DFT results

compound, symmetry, method, remark, result, experiment
alpha-quartz SiO2, P3221, LDA, -, atomic volume 11.5 Å3/atom, volume 12.54 Å³/atom (diffraction)
MgZrN2, Ima2, PBE, doubtful: it includes the strain energy of another functional's geometry, E_f -0.89 eV per atom, -